Computed values

Formula & Symmetry & Case & experiment & Functional & Theoretical electronic band gap [eV] \\
\hline
Sn₂PbSi₅ & Cmm2 & biaxial ε_∥ = -1%, (001) plane & - & r²SCAN & 0.00 \\
cubic PbHfO₃ & Pm3̄m & - & PbHfO3 (perovskite, Pbam): band gap 3.4 eV (optical measurement) & HSE03 & 3.34 \\
NbGe2 & I4/mmm & on the lattice of NbSi2 & unstrained NbGe2 (phase not stated): band gap 0 eV (metallic, no gap) & PBEsol & 0.00 \\
LaAgOS & P3m1 & under +6.75% shear between [11̄00] and [0001] & - & HSE06 & 0.82 \\
TiWAl₄ & Amm2 & +1% strain applied along the [001] axis & - & PBEsol & 0.00 \\
ScCo₄Si & P6̄m2 & biaxial ε_∥ = +1.2%, (0001) plane & - & PBE & 0.00 \\
Ga₂Al₂SbPAs₂ & Fmm2 & - & - & PBEsol & 0.74 \\
NbWSe₄ & Cmmm & - & - & WC & 0.00 \\
Ge₃Zn₅O₈ & Pm & - & - & HSE06@PBE & 2.40 \\
Sc4InN5 & I4/mmm & - & - & r²SCAN & 0.58 \\
CaCuTiO4 & I4mm & - & - & PBE+U & 0.00 \\
LiOH & P4/nmm & - & - & PBE+D3(BJ) & 4.36 \\
CaHfNP & R3m & - & - & PBEsol & 0.00 \\
lanarkite-type Pb₂MoO₅ & - & - & band gap 4.25 eV (single crystal, optical absorption edge) & PBE & 3.00 \\
In₄Ga₃AlN₈ & Pm & biaxial ε_∥ = -2%, (001) plane & - & PBE & 0.52 \\
MgZn3S4 & Pm & +2.4% uniaxial strain along [010] & Zn0.75Mg0.25S (alloy, P63mc): band gap 3.95 eV (film, 300 K, optical transmission) & HSE06@PBE & 3.50 \\
SnO & Pmn2₁ & biaxially strained by +1% in the (010) plane, cell otherwise fixed & unstrained SnO (P4/nmm): band gap 0.7 eV (indirect, approximate) & LDA & 1.27 \\
zinc-blende Si₀.₅Ge₀.₅ & - & - & Si0.5Ge0.5 (alloy, amorphous): optical gap 1.45 eV (film, hydrogenated a-Si,Ge:H, about 50 at.% Ge, glow discharge, Tauc plot) & SCAN & 0.78 \\
Th₂Tl & I4/mcm & - & - & r²SCAN & 0.00 \\
Mn₃Ni₃Ge₂ & R3̄m & - & - & PBE & 0.00 \\
La₃MnBr₃ & Pm3̄m & ferromagnetic order & - & HSE06 & 0.00 \\
FeAg & R-3m & -0.8% biaxial strain in the (10-10) plane & - & PBE & 0.00 \\
GaB₃N₃P & Pmm2 & at p = 4 GPa & - & HSE06@PBE & 2.50 \\
ordered Sn₀.₂Si₀.₈C & P3m1 & - & - & GW (G₀W₀@PBE) & 1.31 \\
berlinite AlPO₄ & - & biaxial ε_∥ = +1%, (0001) plane & unstrained AlPO4 (phase not stated): optical gap 8.1 eV & HSE06@PBE & 7.32 \\
Nb₃W₄ & Cm & under +1.5% shear between [010] and [001] & - & PBE & 0.00 \\
AlB₂N₃ & Amm2 & at p = 3 GPa & - & HSE06@PBE & 4.72 \\
ordered MoS₁.₅Te₀.₅ & P3m1 & - & - & HSE06@PBE & 0.84 \\
MgSb₂O₆ & P4₂/mnm & biaxial ε_∥ = -1.5%, (001) plane & unstrained MgSb2O6 (P42/mnm): band gap 4.05 eV (powder, UV-vis diffuse reflectance) & PBE0@PBE & 3.62 \\
ordered In₀.₅Al₀.₅N & P3m1 & -0.75% strain applied along the [0001] axis & In0.5Al0.5N (alloy, wurtzite, P63mc): optical gap 2.56 eV (film, sputtered on sapphire, degenerate n-type 10^20-10^21 cm-3, Burstein-Moss shifted) & PBEsol & 0.98 \\
BaCaSn₂O₆ & P4/mmm & - & - & HSE06@PBE & 2.99 \\
ordered AlSe₀.₇₅S₀.₂₅ & P3m1 & constrained to the Ga₄Se₃S lattice & - & HSE06@PBE & 1.68 \\